Computed values

Compound & Symmetry & System & measured & Method & Remark & Cell volume per atom [Å³/atom] \\
\hline
MgZn$_{4}$Se$_{4}$Te & R3m, rhombohedral & - & - & r²SCAN & - & 25 \\
chromium diarsenide (CrAs$_{2}$) & P$\bar{6}$m2, hexagonal & - & - & ωB97X & - & 16 \\
Hf$_{3}$RhFe$_{2}$Al$_{3}$ & P$\bar{6}$2m, hexagonal & - & - & HSE & - & 16 \\
CaPbSn2O6 & Pmm2 & - & - & r²SCAN & - & 13 \\
carbon disulfide (CS$_{2}$) & P4$_{2}$/mnm, tetragonal & - & - & optPBE-vdW & - & 28 \\
monoclinic Ba2UP2O10 & #12 & biaxial ε∥ = +1.5%, (100) plane & unstrained Ba2UP2O10 (C2/m): volume = 15.35 Å³/atom (293 K, diffraction) & HSE & - & 16 \\
Mg$_{3}$Zn$_{3}$P$_{4}$ & P$\bar{4}$3m, cubic & - & - & r²SCAN & - & 19 \\
Zn$_{6}$SSe$_{2}$Te$_{3}$ & Aem2, orthorhombic & - & - & r²SCAN & - & 25 \\
krypton (Kr) & P6$_{3}$/mmc, hexagonal & uniaxial strain ε = +1% along [1$\bar{1}$00] & - & DFT-LDA & - & 38 \\
titanium diselenide (TiSe$_{2}$) & P6$_{3}$mc, hexagonal & at 1 gigapascals & TiSe2 (P-3m1) at ambient pressure: volume = 21.60 Å³/atom (diffraction) & rev-vdW-DF2 & - & 21 \\
SrCu2S2 & I4/mmm & - & - & optB88-vdW & - & 18 \\
CoRu$_{2}$Cu & P4/mmm, tetragonal & - & - & r2SCAN+rVV10 & doubtful & 12 \\
Mg$_{6}$SnSiNF & F$\bar{4}$3m, cubic & uniaxial strain ε = -0.8% along [111] & - & revTPSS & - & 16 \\
CaAuAs & P$\bar{6}$2m, hexagonal & - & - & PET-OMAD-S (machine-learned potential) & - & 20 \\
D022 NbAl3 & I4/mmm & - & - & HSE & - & 16 \\
BaZnGeS$_{4}$ & P2$_{1}$/m, monoclinic & - & - & GGA-PBEsol & - & 24 \\
GaB$_{2}$N$_{2}$P & P3m1, trigonal & - & - & PET-OMAD-S (machine-learned potential) & - & 10 \\
ScGe2SbTe5 & P3m1 & - & - & rev-vdW-DF2 & - & 29 \\
SrPtGa2Si & I4mm & at 10 GPa & - & PET-MAD-S 1.6 (machine-learned potential) & - & 18 \\
Ti$_{3}$VN$_{4}$ & Cmmm, orthorhombic & -0.75% equibiaxial strain in (001) & - & rMS-RPBEl & - & 9 \\
scheelite-type yttrium orthovanadate & I4$_{1}$/a, tetragonal & uniaxial strain ε = -1.5% along [001] & unstrained YVO4 (I41/amd): volume = 13.28 Å³/atom (diffraction) & r²SCAN & - & 12 \\
Fe$_{4}$Co$_{4}$PtNi & Amm2, orthorhombic & at 5 gigapascals & - & PET-OMat-S (machine-learned potential) & - & 11 \\
Pd$_{5}$Hg & P4/mmm, tetragonal & - & - & r²SCAN & - & 16 \\
SnPd$_{2}$Cu & P4/mmm, tetragonal & - & - & DFT-LDA & - & 15 \\